DFT results

| formula | symmetry | case | functional | calculated E_g [eV] | experimental value |
|---|---|---|---|---|---|
| GeS | P3m1 | +2% biaxial strain in the (0001) plane, other dimensions held | rev-vdW-DF2 | 0.44 | unstrained GeS (orthorhombic layered, Pnma): band gap 1.69 eV (80 K, optical absorption) |
| Y3GaInN5 | Imm2 | - | r2SCAN+SOC | 1.09 | - |
| In3Al2N3P2 | Cm | - | B3LYP | 0.91 | - |
| Cs2AgTlCl6 | Fm-3m | - | HSE06 | 0.76 | band gap 1.96 eV (double perovskite, direct, parity-forbidden transition) |
| Li2Ca2Br3Cl3 | P1 | - | HSE06 | 6.01 | - |
| NiAs-type BaO | - | - | HSE06 | 3.77 | BaO (Fm-3m): band gap 3.8 eV |
| Li3H3As2 | Pm | - | PBEsol | 1.55 | - |
| Al2GeSe | I-42d | +3% biaxial strain in the (001) plane, other dimensions held | PBEsol | 1.03 | - |
| TiRuPtAl | F-43m | - | HSE06 | 0.00 | - |
| LuAuSi | P6_3/mmc | on the lattice of LaAuSi | HSE06 | 0.00 | - |
| TiGeO4 | Cmmm | +1.5% uniaxial strain along [001], other dimensions held | HSE06 | 2.81 | - |
| TiTaNbRh | F-43m | on the lattice of TiTaMoRh | rSCAN | 0.00 | - |
| InAl3AsSb3 | R3m | on the lattice of InAl3PSb3 | HSE06 | 1.19 | - |
| Ni2Ga2Sn | P-3m1 | -1.5% biaxial strain in the (0001) plane | HSE06 | 0.00 | - |
| NbZn3Pt4 | I4/mmm | - | PBEsol | 0.00 | - |
| W2N | P63/mmc | +1.6% biaxial strain in the (0001) plane | BLYP | 0.00 | - |